When rhombohedral SrB2PtO6 (space group R-3, #148) (-2.4% (0001) biaxial strain) is calculated with LDA, the average volume per atom is 10.9 Å³/atom.
We ran PBEsol on triclinic Ag2AlGaSTe3 (space group P1, #1) and found that its average volume per atom is 27.3 Å³/atom.
When orthorhombic BaPbNCl (space group Pmm2, #25) (under an applied pressure of 6 GPa) is calculated with vdW-DF3-opt1, the average volume per atom is 23.5 Å³/atom.
When monoclinic WNb3S7Te (space group Pm, #6) (+1.2% (001) biaxial strain) is calculated with r2SCAN+rVV10, the average volume per atom is 20.7 Å³/atom.
We ran r2SCAN+D3(BJ) on 2H-niobium(IV) selenide (+1.5% strain applied along the [1-100] axis) and found that its average volume per atom is 22.5 Å³/atom. In experiments on unstrained NbSe2 (P63/mmc), the volume is 21.44 Å³/atom (diffraction).
When Ti2Pt2In (space group P4/mbm) is calculated with r2SCAN, the average volume per atom is 17.1 Å³/atom.
We ran SevenNet-0 (machine-learned potential) on trigonal PdCu2Te6 (space group P-31m, #162) and found that its average volume per atom is 24.4 Å³/atom.
We ran r2SCAN on tetragonal SrCu2SiS4 (space group P-42c, #112) (under an applied pressure of 1.5 GPa) and found that its average volume per atom is 20.7 Å³/atom.
When trigonal MgPb3Sn2Te6 (space group P3m1, #156) is calculated with PET-OMat-S (machine-learned potential), the average volume per atom is 33.1 Å³/atom.
When rhombohedral silver bismuth ditelluride (space group R3m, #160) is calculated with PBE0 (remark: doubtful: it relaxed to a cell whose proportions differ from the given one's by over 8%), the average volume per atom is 37.7 Å³/atom. When AgBiTe2 (P-3m1) is measured, the volume is 29.89 Å³/atom (diffraction).
When orthorhombic TaMo3Se8 (space group Imm2, #44) is calculated with r2SCAN+rVV10, the average volume per atom is 21.0 Å³/atom.
We ran PBEsol on Hf2CoGe2 (space group C2/m) (at 15 GPa) and found that its average volume per atom is 14.8 Å³/atom.